| Formula | Symmetry | Case | measured | Method | Remark | Result |
|---|---|---|---|---|---|---|
| A-type Lu₂O₃ (0001) surface | P-3m1 | 11.5 Å thick layer | - | MACE-MPA-0 (machine-learned potential) | - | surface energy 0.70 J/m² |
| Ti₂TaW₃ | P3m1 | - | - | GGA-PBEsol | - | lowest optical phonon at the zone centre (negative if imaginary) 123.1 cm⁻¹ |
| ordered Ga₀.₈Al₀.₂As (100) surface | I-4 | 18.0 Å thick layer | - | GGA-PBE | doubtful: it includes the strain energy of another functional's geometry | surface energy 0.86 J/m² |
| cubic GaN (110) surface | - | 8.0 Å thick layer | GaN (P63mc): ionisation energy = 7.5 eV (p-type; sum of electron affinity and band gap) | r²SCAN | - | ionization potential 5.90 eV |
| hexagonal ZnS (11-20) surface | - | 5.8 Å thick layer | ZnS (cubic, F-43m): electron affinity = 3.9 eV (298 K) | LDA | - | electron affinity 3.93 eV |
| ordered BiSbSe₀.₅Te₂.₅ | Pm | 2D sheet, thickness 1 layer | - | PBE+D3(BJ) | doubtful | electron affinity 4.39 eV |
| Ga5AlN6 | P31m | (10-10) surface, 9.5 Å film | - | vdW-DF-C09 | doubtful: it includes the strain energy of another functional's geometry | surface energy 2.14 J/m² |
| BaGa₂Au₃ | P-3m1 | - | - | PET-OMAD-S (machine-learned potential) | doubtful: the cell and its end members may not have kept one structure | energy of mixing from BaGa5 and BaAu5 in the P6/mmm structure -190.8 meV/atom |
| Ge4Se3S | - | sheet | - | revPBE | - | calculated widest gap near the Fermi level 1.242 eV; calculated gap between filled and empty levels 1.242 eV |
| MnP-type NiSi (001) surface | Pnma | 14.1 Å thick layer | NiSi (Pnma): work function = 4.82 eV | LDA | - | work function 4.72 eV |
| Ta₂VN₃ | P3 | - | - | PET-OMAD-S (machine-learned potential) | - | energy of formation -1.27 eV per atom |
| KLaO₂ | R-3m | - | a = 3.7, c = 18.71 Å (α-NaFeO2 type, X-ray powder diffraction) | GGA-PBEsol | - | lattice constant a 3.690 Å; lattice constant c 18.53 Å |
| Ta₂VB₆ | R-3m | - | - | r²SCAN | - | transverse speed of sound in a polycrystal 4.715 km/s; elastic Debye temperature 752.7 K |
| 1T-NbS₂ | - | 2D sheet, 5L | - | PBE+D3(BJ) | - | cleavage energy 0.64 J/m² |
| half-Heusler NiMnSb | F-43m | (110) surface, 8.2 Å film | - | r²SCAN | - | net moment 1.34 μB per atom |
| Sr2CuO3 | Immm | (010) surface, 8.0 Å film | - | GGA-PBE | - | ionization potential 3.60 eV |
| CoZnTe₂ (11-20) surface | R3m | 6.2 Å thick layer | - | GGA-PBE | - | net moment 0.46 μB per atom |
| zinc-blende InP | F-43m | - | volume = 25.41 Å³/atom (diffraction) | PET-OMat-S (machine-learned potential) | - | volume 26.5 Å³ per atom |
| Si₂GeO₆ | C2 | Ga substituting for Si, 1 out of 8 | - | GGA-PBE | - | calculated widest gap near the Fermi level 4.209 eV; calculated gap between filled and empty levels 0.042 eV |
| Si | Ia-3 | (001) surface, 10.0 Å film, hydrogen-capped | - | PBE+rVV10L | doubtful: it includes the strain energy of another functional's geometry | surface energy relative to the bulk and H2 molecules 0.237 J/m² |
| ReMoWO9 | P3m1 | - | - | LDA | - | density of states within about 0.4 eV of the Fermi level 0.135 states/eV per atom |
| C54 TiSi₂ (001) surface | - | 6.4 Å thick layer | - | GGA-PBEsol | - | surface energy 2.16 J/m² |
| Al₃BN₄ | - | 2D sheet | - | rSCAN | - | ionization potential 5.64 eV |
| TlBiS₂ (11-20) surface | R-3m | 8.2 Å thick layer | - | PET-OMAD-S (machine-learned potential) | - | surface energy 0.34 J/m² |
| MgZn₅S₃Te₃ | Pm | Cu substituting for Zn (site 2 of 5), 1 out of 10 | - | r²SCAN | - | lattice constant a 7.066 Å; lattice constant b 4.070 Å; lattice constant c 10.05 Å; mean distance from the doped site to its 4 nearest neighbours 2.478 Å; change in volume per atom -1.321 % |
| Ga3PAsSb | P3m1 | (11-20) surface, 6.1 Å film | - | LDA | doubtful: it includes the strain energy of another functional's geometry | surface energy 0.75 J/m² |
| ordered SnSi₁.₅Ge₀.₅C₂ | Cm | neutral Sn-on-Si antisite defect (next to 3 C), supercell size: 30 atoms, reference: pure elements | - | AM05 | doubtful: it includes the strain energy of another functional's geometry | defect formation energy 0.55 eV |
| VCrCl₆ | - | 2D sheet | - | SevenNet-0 (machine-learned potential) | - | highest zone-centre vibration of the computed cell 317.7 cm⁻¹ |
| CsRbSiBrI₅ (010) surface | Imm2 | 15.9 Å thick layer | - | MS2 | doubtful: it includes the strain energy of another functional's geometry | surface energy 0.08 J/m² |
| RbMnTe₂ (100) surface | I-4m2 | 4.3 Å thick layer | - | GGA-PBEsol | - | net moment 1.00 μB per atom |
| ordered GeSb₂Se₀.₅Te₃.₅ | P1 | - | - | PBE0 | - | calculated widest gap near the Fermi level 1.091 eV; calculated gap between filled and empty levels 1.091 eV |
| HfSnGe₂O₈ | I-4m2 | - | - | GGA-PBEsol | - | static permittivity 13.8 |